DFT results

DFT (PBE) gives WC-type tantalum nitride (-1.5% biaxial strain in the (0001) plane) a mean atomic volume of 10.5 Å³ per atom. In the lab, unstrained TaN (P-6m2) shows a volume of 10.78 Å³/atom (diffraction).

SevenNet-l3i5 (machine-learned potential) gives LiCrPBr [P3m1] a mean atomic volume of 18.7 Å³ per atom.

SCAN gives YAgSTe [Pmm2] a mean atomic volume of 25.6 Å³ per atom.

rVV10 gives Au5HCl4 [I4/mmm] (at 3 GPa) a mean atomic volume of 21.9 Å³ per atom.

DFT (PBE) predicts that NaLaHf2O6 [Amm2] (at 6 GPa) has a mean atomic volume of 13.4 Å³ per atom.

PET-OMAD-S (machine-learned potential) gives La3Ge2N3O4 [I-4m2] a mean atomic volume of 12.6 Å³ per atom.

PET-OMAD-S (machine-learned potential) gives In2AlAs3 [P3m1] a mean atomic volume of 26.4 Å³ per atom.

SevenNet-0 (machine-learned potential) gives CsNdTi2O6 [P4/mmm] a mean atomic volume of 12.7 Å³ per atom.

DFT-LDA gives lanthanum scandate [P3m1] a mean atomic volume of 13.3 Å³ per atom. Experiment gives LaScO3 (Pnma) a volume of 13.31 Å³/atom (diffraction).

PET-MAD-S 1.6 (machine-learned potential) predicts that Sc3GaAl2N6 [Amm2] has a mean atomic volume of 11.8 Å³ per atom.

DFT (PBEsol) predicts that Cu2ScAlO4 [P2/m] has a mean atomic volume of 11.3 Å³ per atom.

MACE-MPA-0 (machine-learned potential) predicts that Sn2Si3 [Imm2] has a mean atomic volume of 25.8 Å³ per atom.

r²SCAN+D3(BJ) predicts that W3NbS4Te4 [Pm] (+2.4% biaxial strain in the (010) plane) has a mean atomic volume of 23.3 Å³ per atom.

DFT (PBEsol) predicts that MnPb [P213] has a mean atomic volume of 19.5 Å³ per atom.

PET-MAD-S 1.6 (machine-learned potential) predicts that SiSn [P6_3mc] has a mean atomic volume of 27.4 Å³ per atom.

DFT (PBE) gives InGaTe2 [I4/mcm] (+2.4% biaxial strain in the (001) plane) a mean atomic volume of 32.9 Å³ per atom.